We ran HISS+SOC on Ba₅Bi₂O₂ [P4/mmm, tetragonal] and found that its volume is 34.1 Å³/atom.
When CsRhSe₂ [R3̄m, rhombohedral] is calculated with vdW-DF3-opt2, the volume is 25.2 Å³/atom.
As measured, unstrained MgSiO3 (R-3) has a volume of 8.75 Å³/atom (diffraction). We ran GGA-PBEsol on ilmenite-type MgSiO₃ (under uniaxial strain of +1.5% in the [11̄00] direction) and found that its volume is 8.9 Å³/atom.
We ran r2SCAN+D3(BJ) on Ba₆InGaO₁₀ [I4̄2m, tetragonal] ((001) biaxial strain, ε = +1.5%) and found that its volume is 17.8 Å³/atom.
We ran HISS on ScRhNiGa [F-43m] and found that its volume is 14.1 Å³/atom.
We ran HSE on AgCu [Pm3̄m, cubic] and found that its volume is 15.0 Å³/atom.
When MoTaV₂Ge₂ [P4mm, tetragonal] is calculated with PET-OMAD-S (machine-learned potential), the volume is 14.6 Å³/atom.
We ran PET-OMat-S (machine-learned potential) on YAl2S3 [P-3m1] and found that its volume is 18.2 Å³/atom.
Experiment gives CaMoO4 (I41/a) a volume of 12.99 Å³/atom (298 K, diffraction). We ran PET-OMat-S (machine-learned potential) on CaMoO₄ [Cmcm, orthorhombic] and found that its volume is 15.5 Å³/atom.
We ran GGA-PBEsol on ZnNi₅V₄O₁₆ [C2/m, monoclinic] and found that its volume is 10.4 Å³/atom.
When Ga3Al2AsN2P2 [Cm] is calculated with HSE, the volume is 16.4 Å³/atom.
We ran vdW-DF-C09 on AgBrCl [P2₁/m, monoclinic] (under uniaxial strain of +2% in the [010] direction) and found that its volume is 24.6 Å³/atom.
We ran HSE on Ca6MgCd3In2 [I4mm] and found that its volume is 29.1 Å³/atom.
When BaAg₂TiF₈ [P2/m, monoclinic] ((100) biaxial strain, ε = +0.75%) is calculated with r2SCAN+rVV10, the volume is 15.3 Å³/atom.
When CaGeO₂S [P4mm, tetragonal] is calculated with rMS-RPBEl, the volume is 15.4 Å³/atom.
When CoCuPd₈ [Cmmm, orthorhombic] (external pressure of 9 GPa) is calculated with GAM, the volume is 14.4 Å³/atom.